First-principles data

compound, space group, system, method, remark, volume [Å³/atom], lab value
In4BSb5, "Imm2, orthorhombic", -0.5% biaxial strain in the (001) plane, PBEsol, -, 30, -
Hf2NbN2, "R-3m, rhombohedral", -, r2SCAN, -, 13, -
YZrZnCd, "I4/mmm, tetragonal", -, r²SCAN+SOC, -, 22, -
Zn3Al5, "Cmmm, orthorhombic", -, HSE06, -, 16, -
Zr3NiO, "Cmcm, orthorhombic", -, MACE-MPA-0 (machine-learned potential), -, 17, -
Mg2Hg2S3Se, "P3m1, trigonal", -, HSE06, -, 25, -
Sr4ZrPb3O12, "P-1, triclinic", -0.8% biaxial strain in the (010) plane, r2SCAN, -, 14, -
Rh4Zn3Al, "I4/mmm, tetragonal", -, PBEsol, -, 13, -
BaSnSeTe, Pmm2, -, PBEsol, -, 36, -
Be4Se3O, "P-43m, cubic", -2% uniaxial strain along [110], PET-OMat-S (machine-learned potential), -, 14, -
TiSn3O8, "C222, orthorhombic", -, PBE0, -, 13, -
Ba4Au2CuAgAs4, Imm2, -, HSE06, -, 27, -
Pt3S2, R32, -, MACE-MPA-0 (machine-learned potential), -, 17, -
GaAl4AsSb4, R3m, +3% biaxial strain in the (0001) plane, PBEsol, -, 29, -
SnSi4Ge2C, "Cm, monoclinic", -3% biaxial strain in the (001) plane, GFN1-xTB (tight binding), -, 20, -
ScMn2Si2, "I4/mmm, tetragonal", -, PBEsol, doubtful: it relaxed to a cell whose proportions differ from the given one's by over 8%, 14, -
In3SbSe2, I4/mmm, -, HSE06, -, 26, -
TaRu, "Cmmm, orthorhombic", -, PBEsol, -, 15, TaRu (P4/mmm): volume 15.96 Å³/atom (diffraction)
BaRhO6I, "P312, trigonal", -, r²SCAN+D3(BJ)-ATM, -, 15, -
AgSi, "Immm, orthorhombic", -, HSEsol, -, 17, -
YAgTe2, "Pmm2, orthorhombic", -, optB88-vdW, -, 29, -
VRuAs, "F-43m, cubic", -, PBEsol, -, 16, -
Ni3S2, "R32, rhombohedral", -, r2SCAN, -, 13, volume 13.50 Å³/atom (diffraction)
CsYIn2I6, "R3, rhombohedral", -, r2SCAN, -, 50, -
Ta5Mo, "P2/m, monoclinic", -, EAM (force field), -, 18, -
CaAlF6, "Fm-3m, cubic", -, r2SCAN, -, 16, -
ZrPd6Sb, "P4/mmm, tetragonal", -, PBEsol, -, 16, -
TaTi4C5, "I4/m, tetragonal", -, PET-OMAD-S (machine-learned potential), -, 10, -
SnGe3S2Se2, "R3m, rhombohedral", -, SG4, -, 21, -
W2Mo, Cmmm, -, EAM (force field), -, 16, -
Ti3Pt2Ga, "P4/mmm, tetragonal", -, HSEsol, -, 15, -
CuGaSSe, I212121, -, r2SCAN, -, 20, -